Comparing methods with experiment: lattice constant c

### BaCu2Se2 (I4/mmm)
| source | value | notes |
|---|---|---|
| DFT-HSE06 | 13.21 Å | calculated |
| DFT-PBEsol | 12.94 Å | calculated |
| DFT-PBE | 13.22 Å | calculated |
| lab | 13.185 Å | diffraction |

### TlAlSe2 (I4/mcm)
| source | value | notes |
|---|---|---|
| DFT-PBEsol | 6.324 Å | calculated |
| DFT (LDA) | 6.254 Å | calculated |
| lab | 6.325 Å | - |

### PtB (P63/mmc)
| source | value | notes |
|---|---|---|
| DFT-PBEsol | 3.678 Å | calculated |
| DFT-r2SCAN | 3.683 Å | calculated |
| lab | 4.058 Å | hexagonal |
| lab | 4.06 Å | anti-NiAs type |

### Chevrel-phase Mo6PbS8
| source | value | notes |
|---|---|---|
| DFT-PBEsol | 11.45 Å | calculated |
| DFT-PBE | 11.56 Å | calculated |
| lab | 11.43 Å | - |
| lab | 11.442 Å | diffraction |

### moncheite (PtTe2)
| source | value | notes |
|---|---|---|
| DFT (LDA) | 5.044 Å | calculated |
| DFT-PBEsol | 5.143 Å | calculated |
| DFT-r2SCAN | 5.517 Å | calculated |
| lab | 5.2 Å | CdI2 type (C6) |
| lab | 5.22 Å | CdI2 type |
| lab | 5.201 Å | CdI2 type |

### LuCo4Ge2 (P42/mnm)
| source | value | notes |
|---|---|---|
| DFT-PBE | 3.686 Å | calculated |
| lab | 3.735 Å | ZrFe4Si2 type |

### FeBr2 (P-3m1)
| source | value | notes |
|---|---|---|
| DFT (LDA) | 6.015 Å | calculated |
| rVV10 | 6.149 Å | calculated |
| PBE0 | 7.073 Å | calculated |
| lab | 6.17 Å | CdI2 type |

### NaTbO2 (I41/amd)
| source | value | notes |
|---|---|---|
| DFT-PBEsol | 10.27 Å | calculated |
| lab | 10.374 Å | α-LiFeO2 type |